First-principles data

In the lab, AlH3 (R-3c) shows an optical gap of 3.72 eV (powder, UV-vis diffuse reflectance absorption edge). According to HSE06@PBE, AlH3 (space group R-3c) has a calculated direct gap E<sub>g</sub>,dir of 3.814 eV.

According to GLLB-SC, antifluorite Na2S (space group Fm-3m) (+3% biaxial strain in the (110) plane, other dimensions held) has a calculated direct gap E<sub>g</sub>,dir of 5.402 eV.

At the HSE06@PBE level, tetragonal potassium cadmium chloride K<sub>2</sub>CdCl<sub>4</sub> (space group #139) shows a calculated direct gap E<sub>g</sub>,dir of 4.923 eV.

Experiment gives SZn (P63mc) a band gap of 3.91 eV (2H, 2 K, gap at Gamma). According to GW (G₀W₀@PBE), 2H-SZn has a calculated direct gap E<sub>g</sub>,dir of 3.439 eV.

According to HSE, antifluorite Rb<sub>2</sub>S (external pressure of 4 GPa) has a calculated direct gap E<sub>g</sub>,dir of 4.126 eV.

In experiments on Cu2GeSe4Zn (I-4), the band gap is 1.38 eV (powder, diffuse reflectance). At the B3LYP level, stannite Cu<sub>2</sub>GeSe<sub>4</sub>Zn (space group #121) shows a calculated direct gap E<sub>g</sub>,dir of 0.939 eV.

According to LDA, tetragonal Al<sub>2</sub>AsSb (space group #115) (external pressure of 4 GPa) has a calculated direct gap E<sub>g</sub>,dir of 0.619 eV.

At the HSE06@PBE level, antifluorite K2Se (space group Fm-3m) shows a calculated direct gap E<sub>g</sub>,dir of 3.070 eV.

According to revPBE, trigonal BeCdSSe (space group #156) (-1.5% isotropic strain within the (0001) plane) has a calculated direct gap E<sub>g</sub>,dir of 1.012 eV.

When Br2Cd (R-3m) is measured, the band gap is 4.5 eV. At the LDA (VWN) level, CdCl2-type Br<sub>2</sub>Cd (space group #166) shows a calculated direct gap E<sub>g</sub>,dir of 2.593 eV.

Measurements on unstrained InP (zinc blende, F-43m) find a band gap of 1.34 eV (300 K). According to HSE03, the indium phosphide InP (uniaxial strain ∥ [111]: +1.2%) has a calculated direct gap E<sub>g</sub>,dir of 1.205 eV.

In experiments on KTaO3 (Pm-3m) at ambient pressure, the smallest direct gap is 4.35 eV (single crystal, spectroscopic ellipsometry). According to TASK, cubic potassium tantalum oxide KTaO<sub>3</sub> (space group #221) (external pressure of 2 GPa) has a calculated direct gap E<sub>g</sub>,dir of 3.832 eV.

According to HSE06@PBE, rock-salt MgS has a calculated direct gap E<sub>g</sub>,dir of 4.953 eV.

When Li3Sb (Fm-3m) is measured, the smallest direct gap is 3.1 eV (film, optical). According to SCAN, Li3Sb (space group Fm-3m) (at 3 GPa) has a calculated direct gap E<sub>g</sub>,dir of 3.297 eV.

According to HSE, tetragonal indium aluminum antimonide InAlSb<sub>2</sub> (space group #115) ((001) biaxial strain, ε<sub>∥</sub> = -2.25%, ε<sub>⊥</sub> = 0) has a calculated direct gap E<sub>g</sub>,dir of 1.610 eV.

According to SCAN, CaAl2Si2-type As<sub>2</sub>BaMg<sub>2</sub> has a calculated direct gap E<sub>g</sub>,dir of 2.108 eV.

At the r²SCAN level, NaNCO (space group R3m) (at 2 GPa) shows a calculated direct gap E<sub>g</sub>,dir of 5.264 eV.

As measured, BN (hexagonal (h-BN), P63/mmc) has a smallest direct gap of 6.45 eV (film, doped, 300 K, photocurrent excitation spectroscopy). At the GW (G₀W₀@PBE) level, cubic BN (+0.5% isotropic strain within the (111) plane) shows a calculated direct gap E<sub>g</sub>,dir of 10.94 eV.

At the GFN1-xTB (tight binding) level, rhombohedral C<sub>2</sub>GeSi (space group #160) (+2% isotropic strain within the (0001) plane) shows a calculated direct gap E<sub>g</sub>,dir of 2.011 eV.

According to r²SCAN, Al2BP3 (space group I-4m2) (-0.5% uniaxial strain along [100]) has a calculated direct gap E<sub>g</sub>,dir of 1.229 eV.

In the lab, unstrained Mg2Si (antifluorite, Fm-3m) shows a smallest direct gap of 2.27 eV (E0 transition at k = 0, tentative assignment, electroreflectance). According to r²SCAN, cubic Mg<sub>2</sub>Si (+0.5% isotropic strain within the (110) plane) has a calculated direct gap E<sub>g</sub>,dir of 2.441 eV.

In the lab, MgSe (zinc blende, F-43m) shows a band gap of 4.05 eV (300 K). According to GLLB-SC, B1 MgSe has a calculated direct gap E<sub>g</sub>,dir of 4.673 eV.

According to GW (G₀W₀@PBE), K2NiF4-type O<sub>4</sub>Sr<sub>2</sub>Ti has a calculated direct gap E<sub>g</sub>,dir of 4.014 eV.

According to GGA-PBEsol, tetragonal scandium indium nitride ScInN<sub>2</sub> (space group #122) has a calculated direct gap E<sub>g</sub>,dir of 2.318 eV.